Simulation summary

TiPtSi2 (space group No. 47) / PET-OMat-S (machine-learned potential) (remark: doubtful: it relaxed to a cell whose proportions differ from the given one's by over 8%) / formation energy: -0.57 eV/atom
TiTaCoAl5 (space group P4/mmm) / SevenNet-l3i5 (machine-learned potential) / volume: 15.2 Å³/atom
GaN / DFT (LDA) / bulk modulus: 203 GPa; vs measured: bulk modulus = 210 GPa (hexagonal, Voigt average of measured single-crystal stiffnesses)
W3PtS2Se6 (space group No. 156) / r2SCAN+rVV10 (remark: doubtful: it includes the strain energy of another functional's geometry) / formation energy: -0.49 eV/atom
YSc6N7 (space group No. 12), (010) in-plane biaxial strain of +2%, no out-of-plane cell relaxation / MACE-MPA-0+D3(BJ) (machine-learned potential) / energy relative to the unstrained cell: 13.64 meV/atom / mean in-plane stress, positive in tension: 8.978 GPa
TaSiAs (space group No. 129), (001) in-plane biaxial strain of -0.5% / PET-OMAD-S (machine-learned potential) / volume: 15.7 Å³/atom; vs measured: unstrained TaSiAs (P4/nmm): volume = 16.03 Å³/atom (diffraction)
ordered Sn0.25Si0.75O2 (space group No. 12) / DFT-PBEsol / volume: 9.0 Å³/atom
TlGaBi2 (space group No. 123), in the TlInBi2 lattice / DFT (LDA) (remark: doubtful) / mean Fermi velocity: 6.102 10⁵ m/s